DFT results

Calculations on Sn2LaSe2I3 [#63] with r²SCAN yield a shear modulus μ of 10 GPa and an E of 25 GPa.
Calculations on a P-for-S substitution in Zn3MgS4 [#215] with the study of a defect (r2SCAN+rVV10, along one configuration coordinate) yield a room-temperature spectral width of the acceptor emission of 0.36 eV and a Huang-Rhys factor of the defect of 10.0.
Calculations on HAsO3 [P-1] with r2SCAN+D4 yield a ΔH_f of -1.18 eV atom⁻¹.
With r²SCAN, we obtain for BaBe3O4 [P6322] a compression modulus of 144 GPa.
Calculations on γ-TeO2 with r²SCAN yield a total magnetic moment per atom of 0.00 μB/atom.
With r²SCAN, we obtain for Sn3Cu4Ni7Sb5 [#38] a crystal density of 8.82 g/cc, an energy above the convex hull of competing phases of 96 meV/atom, an E_coh per atom of 3.81 eV atom⁻¹ and an electronic DOS g(E_F) of 0.45 per eV per atom.
Calculations on Mn2EuAsN [#63] with r²SCAN yield a ΔH_f of -0.92 eV atom⁻¹.
With r²SCAN, we obtain for an Al2Nb3Sc2Si2(101) slab [#62] (remark: on (101), C next to Nb and Sc, H to Nb) a DFT-r2SCAN reaction barrier for CH4 dissociation starting from the free molecule and clean surface of 0.34 eV, a r2SCAN E_act for CH4_ads dissociation of 0.63 eV and a r2SCAN TS energy for CH4 dissociation relative to the gas-phase molecule and clean surface of 0.34 eV.
With r2SCAN+rVV10, we obtain for BiLa5S9 [#36] a mean atomic volume of 25.5 A^3/atom.
Calculations on a CaHf6C5Bi2(0001) slab [#166] with r²SCAN yield a work function Φ of 3.13 eV.
With r2SCAN+rVV10, we obtain for In2AgLiS4 [#121] a crystal density of 4.22 g/cc and an E_coh per atom of 3.62 eV atom⁻¹.
With r²SCAN, we obtain for SnInScZnO6 [#146] a mean atomic volume of 11.8 A^3/atom.
Calculations on HfBaSi3O9 [#188] with an estimate of Ce³⁺'s light (PBEsol ΔSCF and a learned potential's force constants, scaled to measurement) yield an estimated Ce³⁺ 5d→4f emission energy of 3.46 eV.
Calculations on PdSe [P42/mbc] with r²SCAN yield a compression modulus of 104 GPa.
In experiments on K2O (Fm-3m), the formation enthalpy is -363 kJ/mol (cubic). With r²SCAN, we obtain for antifluorite K2O a ΔH_f of -1.17 eV atom⁻¹.
Calculations on Zn2Cd2PSe2I [#7] with r2SCAN+rVV10 yield a mean atomic volume of 26.6 A^3/atom.